Computed values

Zr<sub>5</sub>TiN<sub>6</sub> (zirconium titanium nitride) (space group C2/m, no. 12); r²SCAN; density of states N(E) averaged over approximately E<sub>F</sub> ± 0.4 eV: 0.376 states/eV per atom
Al<sub>2</sub>NiCoIr<sub>2</sub>Zr<sub>2</sub> (space group P-4m2, no. 115), neutral Zr vacancy, periodic cell with 32 atoms; PBEsol; density of states N(E) averaged over approximately E<sub>F</sub> ± 0.4 eV: 0.580 states/eV per atom; DOS spin polarization near E<sub>F</sub>: 8.11 %; maximum atom-resolved spin moment: 0.890 μ_B
CdPb<sub>4</sub>STe<sub>4</sub> (space group C2/m, no. 12), neutral Te vacancy (next to 3 Cd and 3 Pb), 30 atoms per supercell, pure elements as reference; AM05 (remark: doubtful: it includes the strain energy of another functional's geometry); defect formation enthalpy ΔH<sub>f</sub>: 1.87 eV
Rh2CuGe (space group Fm-3m), neutral Cu-on-Ge antisite, 32-atom cell, from the pure elements; PBEsol (remark: doubtful); defect formation enthalpy ΔH<sub>f</sub>: 1.76 eV
WRu<sub>5</sub>Si<sub>4</sub> (tungsten ruthenium silicide) (space group P4/mmm, no. 123), neutral Ru-on-W antisite, 40 atoms per supercell, pure elements as reference; r²SCAN; defect formation enthalpy ΔH<sub>f</sub>: -0.01 eV
tetragonal strontium titanium oxide (space group I4/mcm, no. 140), substitutional La impurity at the Sr site, substitution level 1/8; DD-r2SCANH (remark: doubtful); net spin magnetisation per cell: 0.500 μ_B; maximum atom-resolved spin moment: 0.055 μ_B
Ta<sub>2</sub>Sn<sub>3</sub>Se<sub>10</sub> (tantalum tin selenide) (space group P-1, no. 2), neutral Ta vacancy, 30 atoms per supercell, pure elements as reference; r²SCAN (remark: doubtful: it includes the strain energy of another functional's geometry); defect formation enthalpy ΔH<sub>f</sub>: 3.81 eV
SnBGe10 (space group P1), far pair; r²SCAN; unit cell dimension a: 8.395 Å; lattice parameter b: 8.331 Å; lattice constant c: 8.980 Å; shortest B–B distance: 4.345 Å
LuCuCoP<sub>2</sub> (lutetium copper cobalt phosphide) (space group F222, no. 22); SOGGA; density of states N(E) averaged over approximately E<sub>F</sub> ± 0.4 eV: 0.356 states/eV per atom
RhCuAl<sub>2</sub> intermetallic (space group Fm-3m, no. 225), substitutional Sn impurity at the Al site, substitution level 1/16; MS-B86bl (remark: doubtful: it includes the strain energy of another functional's geometry); substitution energy: 1.47 eV
SrCaGa4 (space group F-43m), neutral Ca vacancy, 48-atom cell; HSE06 (remark: doubtful); density of states N(E) averaged over approximately E<sub>F</sub> ± 0.4 eV: 0.454 states/eV per atom
BaSn<sub>3</sub> intermetallic (space group I4/mmm, no. 139); r²SCAN; V/N: 31.8 Å³ per atom; vs measured: BaSn3 (P63/mmc): volume 30.93 Å³/atom (120 K, diffraction)
Rh<sub>2</sub>Pt intermetallic (space group Pnma, no. 62), neutral Rh vacancy (site 1 of 2), 24-atom supercell, Rh-rich conditions; HSE06 (remark: doubtful: it includes the strain energy of another functional's geometry); defect formation enthalpy ΔH<sub>f</sub>: 1.40 eV
CdMg<sub>3</sub>Zn<sub>2</sub>Te<sub>6</sub> (cadmium magnesium zinc telluride) (space group Cm, no. 8); r²SCAN; E<sub>f</sub>: -0.80 eV/atom
ordered Ga<sub>0.75</sub>Al<sub>0.25</sub>As (space group P3m1, no. 156), (11-20) facet, 6.0-Å-thick slab; r²SCAN; average nearest-neighbour interatomic distance: 2.431 Å; film thickness (nucleus to nucleus): 4.426 Å; shortest interatomic distance d<sub>min</sub>: 2.402 Å
L12-ordered CuAu<sub>3</sub>, substitutional Hg impurity at the Au site, 16.7% Hg-doped; r²SCAN; density of states N(E) averaged over approximately E<sub>F</sub> ± 0.4 eV: 0.280 states/eV per atom